crystal, space group, system, theory, remark, result, measured
X2-type Dy2SiO5, -, "gap: HSE06, wavelength: 589, thickness: 500", "an independent-particle absorption spectrum (r2SCAN, shifted to HSE06's gap)", 4f levels left out, calculated offset of the absorption edge above E_g 0.19 eV; real part of the complex refractive index at 589 nm 1.80; 589 nm birefringence 0.025, -
triclinic Li8 O6 Ta1, No. 2, -, "an independent-particle absorption spectrum (r2SCAN, shifted to HSE06's gap)", -, calculated offset of the absorption edge above E_g 0.27 eV; 589 nm birefringence 0.194; real part of the complex refractive index at 589 nm 2.00, -
monoclinic Ca2 O6 Ti1 W1, No. 14, "gap: HSE06, wavelength: 470, thickness: 500", "an independent-particle absorption spectrum (r2SCAN+U, shifted to HSE06's gap)", -, calculated offset of the absorption edge above E_g 0.64 eV; real part of the complex refractive index at 470 nm 2.03; 470 nm birefringence 0.149, -
CdBeTe2, P-4m2, -, "an independent-particle absorption spectrum (r2SCAN+rVV10, shifted to HSE06's gap)", -, calculated offset of the absorption edge above E_g 0.20 eV; 589 nm birefringence 0.063; real part of the complex refractive index at 589 nm 2.91, -
rock-salt NiO, -, "gap: HSE06, wavelength: 207, thickness: 500", "an independent-particle absorption spectrum (r2SCAN+U, shifted to HSE06's gap)", -, calculated offset of the absorption edge above E_g 0.51 eV; real part of the complex refractive index at 207 nm 1.94; 207 nm birefringence 0.051, "refractive index 2.37 (at 671 nm), size of the birefringence 0.003 (at 590 nm, thin layer, single antiferromagnetic domain below Néel temperature, optic axis [111], approximate)"
trigonal Al1 Ge1 O3, No. 162, "gap: HSE06, wavelength: 193, thickness: 500", "an independent-particle absorption spectrum (r2SCAN, shifted to HSE06's gap)", -, calculated offset of the absorption edge above E_g 0.03 eV; real part of the complex refractive index at 193 nm 2.19; 193 nm birefringence 0.122, -
trigonal Ba3 Ge6 N4 O9, No. 143, "gap: HSE06, wavelength: 589, thickness: 500", "an independent-particle absorption spectrum (r2SCAN, shifted to HSE06's gap)", -, calculated offset of the absorption edge above E_g 0.53 eV; real part of the complex refractive index at 589 nm 1.86; 589 nm birefringence 0.011, -
rhombohedral In1 Ni2 O6 Sb1, No. 146, "gap: HSE06, wavelength: 589, thickness: 500", "an independent-particle absorption spectrum (r2SCAN+U, shifted to HSE06's gap)", -, calculated offset of the absorption edge above E_g 0.66 eV; real part of the complex refractive index at 589 nm 2.09; 589 nm birefringence 0.027, -
monoclinic Hf3 O12 Pb4 Ti1, No. 6, "gap: own, wavelength: 589, thickness: 500", r²SCAN, -, calculated offset of the absorption edge above E_g 0.13 eV; calculated E_P at the smallest direct gap 3.42 eV; real part of the complex refractive index at 589 nm 2.39; 589 nm birefringence 0.044, -
AgPS, Pnma, -, "an independent-particle absorption spectrum (r2SCAN, shifted to HSE06's gap)", -, calculated offset of the absorption edge above E_g 0.29 eV; 589 nm birefringence 0.659; real part of the complex refractive index at 589 nm 3.23, -
Cu2CdSiTe2S2, C2, "gap: HSE06, wavelength: 589, thickness: 500", "an independent-particle absorption spectrum (r2SCAN, shifted to HSE06's gap)", -, calculated offset of the absorption edge above E_g 0.12 eV; real part of the complex refractive index at 589 nm 3.17; 589 nm birefringence 0.109, -
monoclinic Al2 O7 Si2, No. 15, "gap: G0W0, wavelength: 308, thickness: 500", "an independent-particle absorption spectrum (r2SCAN, shifted to G0W0's gap)", -, calculated offset of the absorption edge above E_g 0.41 eV; real part of the complex refractive index at 308 nm 1.59; 308 nm birefringence 0.013, "Al2 O7 Si2 (high-pressure phase): refractive index 1.757 (at 589 nm, mean index, synthesised above about 100 kbar, possible OH content)"